DFT results

formula; space group; system; theory; remark; result; experimental value
ZrSnS3Se; No. 156; at 3 GPa; PBE+D3(BJ); -; "cell length a 3.626 Å; c lattice constant 11.25 Å; density 4.993 g/cm3; nearest-neighbor distance averaged over all atoms 2.567 Å; shortest Se–neighbor distance in the first coordination shell 2.670 Å; maximum first-shell Se–neighbour separation r_max 2.670 Å"; -
NiPS3; No. 12; -1% biaxial strain in the (001) plane; DFT-LDA; doubtful: the gap is so narrow that the bands may be inverted; average electron effective mass 1.16 m_e; -
Sb2SeTe2; -; 2D sheet, +0.5% biaxial strain in its plane; DFT (PBE); doubtful; valence band maximum below the vacuum level 5.58 eV; -
Sr2ZrTiO6; No. 225; -; DFT-LDA; -; computed Eg (direct) 2.398 eV; -
diamond cubic Si; -; -; DFT (PBE); -; bulk modulus B0 89 GPa; bulk modulus = 98 GPa (isothermal)
HfSi3C4; No. 160; on the lattice of TiSi3C4; RPBE; -; computed electronic band gap 1.43 eV; -
Bi4S3Te3; -; 2D sheet, +3% uniaxial strain in its plane, at right angles to a shortest lattice vector, other dimensions held; DFT (PBEsol); -; "hole effective mass (harmonic mean over directions) 0.560 m_e; energy relative to the unstrained structure 4.355 meV/atom; uniaxial stress (tension positive) 1.684 N/m"; -
GaAlO3; Cm; -; DFT (PBEsol); -; computed electronic band gap 3.11 eV; GaAlO3 (alloy, R-3c): band gap = 6.45 eV (film, XPS energy-loss onset)
As; -; 2D sheet, +3% uniaxial strain in its plane, at right angles to a shortest lattice vector, other dimensions held; DFT-LDA; -; average electron effective mass 0.05 m_e; -
MnAgAl2; No. 123; on the lattice of MnNiAl2; r2SCAN meta-GGA; -; "density of states within about 0.2 eV of the Fermi energy 0.392 states/eV per atom; ⟨vF⟩ 4.249 10⁵ m/s; DOS spin polarization near EF -57.01 %; largest on-site spin moment 1.558 Bohr magnetons"; -
Ga2SeS; No. 186; -1% biaxial strain in the (0001) plane; HSE06@PBE; -; computed electronic band gap 2.14 eV; -
Li3SbO4; No. 139; -; DFT (PBEsol); -; lowest zone-centre optic mode frequency (negative when imaginary) -126.8 cm^-1; -
SrBaPb2S6; No. 121; at 3 GPa; DFT-LDA; -; computed electronic band gap 0.00 eV; -
HfTi3O8; No. 8; +4.5% shear strain between [100] and [010]; DFT (PBEsol); -; "nearest-neighbor distance averaged over all atoms 1.871 Å; shortest Ti–neighbor distance in the first coordination shell 1.737 Å; maximum first-shell Ti–neighbour separation r_max 2.136 Å"; -
CsBr; No. 225; on the lattice of CsI; DFT-LDA; without LO-TO splitting; ω_max(Γ) 49 cm^-1; unstrained CsBr (Pm-3m): highest zone-centre phonon = 76.39 cm⁻¹ (measured phonon dispersion)
NaLaTi2O6; P4/mmm; -; DFT (PBEsol); doubtful; hole effective mass (harmonic mean over directions) 1.211 m_e; -